Q: What does HSE06 hybrid DFT give for Bi4Pb2CdBe in I-4, #82?
A: The atomic volume is 35.5 Å³/atom.

Q: What does PBEsol+D3(BJ) give for cubic spinel Ge3N4?
A: The atomic volume is 9.8 Å³/atom.

Task: estimate the DFT (PBEsol) result for defect chalcopyrite Al2ZnTe4.
Answer: atomic volume 30.0 Å³/atom

Q: What does r²SCAN-L give for B1 CdO (-1.6% uniaxial strain along [001])?
A: The atomic volume is 13.3 Å³/atom.
Experiment gives unstrained CdO (Fm-3m) a volume of 12.95 Å³/atom (diffraction).

Q: What does r²SCAN+SOC give for VHf3N4 in P-6m2, #187?
A: The atomic volume is 10.9 Å³/atom.

Q: What does HISS give for AlGa2CuIr2Ti3 in Amm2, #38?
A: The atomic volume is 14.5 Å³/atom.

Task: estimate the DFT (PBEsol) result for Sn4S5 in I4/m, #87 (+1.2% biaxial strain in the (110) plane).
Answer: atomic volume 24.2 Å³/atom

Task: estimate the GAM result for RbCsHOCl in P1, #1 (+1.5% biaxial strain in the (001) plane).
Answer: atomic volume 29.2 Å³/atom

Q: What does HSE06 hybrid DFT give for ZnSr2O2Cl2 in I4/mmm, #139?
A: The atomic volume is 18.2 Å³/atom.

Task: estimate the PET-MAD-S 1.6 (machine-learned potential) result for Pd2Nb in C2/m, #12.
Answer: atomic volume 15.6 Å³/atom

Task: estimate the r2SCAN meta-GGA result for SnZrTiC in P63mc, #186.
Answer: atomic volume 16.5 Å³/atom

Task: estimate the r2SCAN meta-GGA result for ZnTaGe2 in P4/mmm, #123.
Answer: atomic volume 16.4 Å³/atom

Task: estimate the SevenNet-l3i5 (machine-learned potential) result for Ru2AuAl3 in Cmmm.
Answer: atomic volume 14.4 Å³/atom

Q: What does DFT (PBEsol) give for ZnGeO3 in Amm2 (+1.6% uniaxial strain along [010])?
A: The atomic volume is 14.3 Å³/atom.

Q: What does WC give for AlB2-type TiB2 in P6/mmm, #191?
A: The atomic volume is 8.4 Å³/atom.
Measurements on TiB2 (P6/mmm) find a volume of 8.55 Å³/atom (diffraction).

Q: What does GFN1-xTB (tight binding) give for Ge9Sn5 in R3m, #160?
A: The atomic volume is 27.2 Å³/atom.

Q: What does PET-OMat-S (machine-learned potential) give for V3Si in P4/mmm, #123?
A: The atomic volume is 13.2 Å³/atom.
Experiment gives V3Si (Pm-3n) a volume of 13.15 Å³/atom (diffraction).

Q: What does optB88-vdW give for Nb2WMo in Cmm2?
A: The atomic volume is 16.9 Å³/atom.

Task: estimate the r²SCAN+rVV10 result for InAgSe2 in R-3m, #166 (+1.5% uniaxial strain along [1-100]).
Answer: atomic volume 22.3 Å³/atom
When unstrained InAgSe2 (I-42d) is measured, the volume is 27.00 Å³/atom (diffraction).

Task: estimate the r²SCANh result for InZnAgS3 in Cm, #8.
Answer: atomic volume 22.8 Å³/atom

Task: estimate the r2SCAN meta-GGA result for Sn2Pb3S2Se3 in R3m, #160 (-0.5% biaxial strain in the (11-20) plane).
Answer: atomic volume 27.4 Å³/atom

Q: What does rev-vdW-DF2 give for Ti2Te in P63/mmc?
A: The atomic volume is 20.4 Å³/atom.

Q: What does PET-OMat-S (machine-learned potential) give for WTaTi2C4 in P2/m, #10?
A: The atomic volume is 10.5 Å³/atom.

Q: What does r2SCAN meta-GGA give for AgCuBr2 in P-4m2, #115?
A: The atomic volume is 26.1 Å³/atom.

Q: What does r2SCAN meta-GGA give for Ga4In2As3Sb3 in P3m1, #156?
A: The atomic volume is 27.7 Å³/atom.

Q: What does HISS give for Ge3Si2C3 in Fmm2?
A: The atomic volume is 13.1 Å³/atom.

Task: estimate the SevenNet-l3i5 (machine-learned potential) result for Fe4PdPt3 in C222.
Answer: atomic volume 13.8 Å³/atom

Task: estimate the r2SCAN meta-GGA result for CdS in R3m, #160.
Answer: atomic volume 25.4 Å³/atom
In experiments on CdS (F-43m), the volume is 24.81 Å³/atom (diffraction).

Q: What does MACE-MPA-0 (machine-learned potential) give for Ga2B2As3Sb in R3m, #160?
A: The atomic volume is 19.9 Å³/atom.

Q: What does DFT (PBEsol) give for Lu6N3S2O in C2/m, #12?
A: The atomic volume is 14.8 Å³/atom.

Task: estimate the EAM (force field) result for W2Ta3 in R-3m, #166.
Answer: atomic volume 17.1 Å³/atom

Q: What does HISS give for BaCaPd in P21/m?
A: The atomic volume is 38.8 Å³/atom.